Computed values

Calculations on AsF$_{3}$ in P31c with r2SCAN+D4 yield a volume of 18 Å³ per atom.
With r2SCAN meta-GGA, we obtain for Li3PS4 in I41 a volume of 20 Å³ per atom.
With r2SCAN meta-GGA, we obtain for HfCu$_{4}$Ga$_{3}$ in P4/mmm a volume of 14 Å³ per atom.
Experimentally, La2S3 (Pnma) has a volume of 25.78 Å³/atom (diffraction). Calculations on alpha-La$_{2}$S$_{3}$ with DFT (PBE) yield a volume of 25 Å³ per atom.